| formula | symmetry | case | measured | functional | result |
|---|---|---|---|---|---|
| YZrNb2Ge2 | P4mm | - | - | DFT (PBEsol) | lowest optical phonon at the zone centre (negative if imaginary) 117.5 cm⁻¹; resistivity from phonons at 300 K (in the basal plane) 31.10 μΩ cm; resistivity from phonons at 300 K (along c) 43.41 μΩ cm; electron-phonon coupling constant λ 0.359; electrons' mean free path at 300 K 4.710 nm |
| NiPd₂Sc₃ | #123 | - | - | hybrid DFT (HSE06) | lowest optical phonon at the zone centre (negative if imaginary) 75.93 cm⁻¹ |
| Sr2Pd3Ge | R-3m | - | - | MACE-MPA-0 (machine-learned potential) | lowest optical phonon at the zone centre (negative if imaginary) 52.55 cm⁻¹ |
| Y6InSnC2 | Fm-3m | - | - | MACE-MPA-0 (machine-learned potential) | lowest optical phonon at the zone centre (negative if imaginary) 39.09 cm⁻¹ |
| TiZrHfBa₃O₉ | #156 | - | - | DFT (r2SCAN) | lowest optical phonon at the zone centre (negative if imaginary) 89.05 cm⁻¹ |
| ordered Mg₀.₂Cd₀.₈S₀.₄Se₀.₆ | #160 | -3% uniaxial strain along [0001] | - | DFT (r2SCAN) | lowest optical phonon at the zone centre (negative if imaginary) 25.34 cm⁻¹; mean electronic relative permittivity 5.663; long-wavelength refractive index (mean over directions) 2.380 |
| Zr2GaC | P63/mmc | - | - | DFT (PBEsol) | lowest optical phonon at the zone centre (negative if imaginary) 67.23 cm⁻¹; resistivity from phonons at 300 K (in the basal plane) 18.09 μΩ cm; resistivity from phonons at 300 K (along c) 102.5 μΩ cm; electron-phonon coupling constant λ 0.334; electrons' mean free path at 300 K 8.087 nm |
| YIrP | P-62m | - | - | DFT (PBEsol) | lowest optical phonon at the zone centre (negative if imaginary) 57.58 cm⁻¹; resistivity from phonons at 300 K (in the basal plane) 367.7 μΩ cm; electron-phonon coupling constant λ 0.786; electrons' mean free path at 300 K 2.343 nm |
| ZrNH | #216 | - | - | DFT (PBEsol) | lowest optical phonon at the zone centre (negative if imaginary) 353.8 cm⁻¹ |
| HgCd3S4 | R3m | on the lattice of HgZn3S4 | - | DFT (PBEsol) | lowest optical phonon at the zone centre (negative if imaginary) -37.42 cm⁻¹ |
| BiTlS₂ | #160 | - | BiTlS2 (R-3m): thermal conductivity 0.875 W/(m K) (300 K) | DFT (r2SCAN) | lowest optical phonon at the zone centre (negative if imaginary) 37.88 cm⁻¹; mean lattice thermal conductivity at 300 K 0.963 W/(m K); lattice thermal conductivity across the c axis at 300 K 1.140 W/(m K); lattice thermal conductivity along the c axis at 300 K 0.609 W/(m K); mean lattice thermal conductivity at 300 K with a single isotope of each element 0.963 W/(m K) |
| Sr2PdCuP2 | P-6m2 | - | - | MACE-MPA-0 (machine-learned potential) | lowest optical phonon at the zone centre (negative if imaginary) 75.03 cm⁻¹ |
| Hf₂Sc₂O₇ | #227 | - | - | DFT (PBEsol) | lowest optical phonon at the zone centre (negative if imaginary) -139.7 cm⁻¹; mean electronic relative permittivity 5.290; long-wavelength refractive index (mean over directions) 2.300; birefringence (extraordinary less ordinary index) 0.000 |
| Pd₂W | #71 | - | - | DFT (PBEsol) | lowest optical phonon at the zone centre (negative if imaginary) 121.7 cm⁻¹ |
| TiCdAg₂Se₂Te₂ | #42 | - | - | DFT (PBEsol) | lowest optical phonon at the zone centre (negative if imaginary) 26.80 cm⁻¹ |
| AlLiRb₂F₆ | #164 | -3% biaxial strain in the (11-20) plane, other dimensions held | - | DFT (r2SCAN) | lowest optical phonon at the zone centre (negative if imaginary) 68.48 cm⁻¹ |
| Na2Pd3 | Immm | - | - | MACE-MPA-0 (machine-learned potential) | lowest optical phonon at the zone centre (negative if imaginary) 36.52 cm⁻¹ |
| GaSBr | #12 | on the lattice of AlSBr | - | HSE06+D3 | lowest optical phonon at the zone centre (negative if imaginary) 37.06 cm⁻¹ |
| InPd₂Mg₃ | #123 | - | - | MACE-MPA-0 (machine-learned potential) | lowest optical phonon at the zone centre (negative if imaginary) 61.96 cm⁻¹ |
| Al5P3Sb2 | R3m | - | - | DFT (PBEsol) | lowest optical phonon at the zone centre (negative if imaginary) 40.45 cm⁻¹ |
| MgSrBaP₂ | #36 | - | - | PBE0 | lowest optical phonon at the zone centre (negative if imaginary) 65.07 cm⁻¹ |
| ZnNiPtZr | #119 | - | - | HSEsol | lowest optical phonon at the zone centre (negative if imaginary) 91.25 cm⁻¹ |
| NbBSe | R-3m | - | - | rVV10 | lowest optical phonon at the zone centre (negative if imaginary) 98.11 cm⁻¹ |
| ordered Zr₀.₇₅Ti₀.₂₅O₂ | #215 | +0.8% biaxial strain in the (001) plane | - | DFT (PBEsol) | lowest optical phonon at the zone centre (negative if imaginary) 132.2 cm⁻¹; mean electronic relative permittivity 5.851; long-wavelength refractive index (mean over directions) 2.419; birefringence (extraordinary less ordinary index) 0.001 |
| Sc₂Ba₂O₅ | #123 | at 6 GPa | - | DFT (LDA) | lowest optical phonon at the zone centre (negative if imaginary) 94.20 cm⁻¹ |
| CrZnF₆ | #148 | - | - | hybrid DFT (HSE06) | lowest optical phonon at the zone centre (negative if imaginary) 90.55 cm⁻¹ |
| rutile-type ZrO₂ | #136 | at 6 GPa | ZrO2 (fluorite, Fm-3m) at ambient pressure: thermal conductivity 2.1 W/(m K); ZrO2 (phase not stated) at ambient pressure: thermal conductivity 2 W/(m K) (typical value) | DFT (r2SCAN) | lowest optical phonon at the zone centre (negative if imaginary) 85.16 cm⁻¹; mean lattice thermal conductivity at 300 K 20.40 W/(m K); lattice thermal conductivity across the c axis at 300 K 18.29 W/(m K); lattice thermal conductivity along the c axis at 300 K 24.63 W/(m K); mean lattice thermal conductivity at 300 K with a single isotope of each element 20.70 W/(m K) |
| Al₂AgNaS₄ | #82 | +2% biaxial strain in the (001) plane, other dimensions held | - | CHGNet 0.3.0 (machine-learned potential) | lowest optical phonon at the zone centre (negative if imaginary) 41.88 cm⁻¹ |
| InScAl2Sb4 | I-4 | on the lattice of InGaAl2Sb4 | - | DFT (r2SCAN) | lowest optical phonon at the zone centre (negative if imaginary) 39.95 cm⁻¹ |
| Ga₃B₂P₃Sb₂ | #160 | +0.5% biaxial strain in the (0001) plane | - | PET-OMAD-S (machine-learned potential) | lowest optical phonon at the zone centre (negative if imaginary) 35.43 cm⁻¹ |
| HfLiNaF₆ | #149 | - | - | DFT (PBEsol) | lowest optical phonon at the zone centre (negative if imaginary) 106.0 cm⁻¹; mean electronic relative permittivity 2.195; long-wavelength refractive index (mean over directions) 1.481; birefringence (extraordinary less ordinary index) 0.009 |
| Au₂Ca₂SeTeF₂ | #99 | - | - | DFT (PBEsol) | lowest optical phonon at the zone centre (negative if imaginary) -63.31 cm⁻¹ |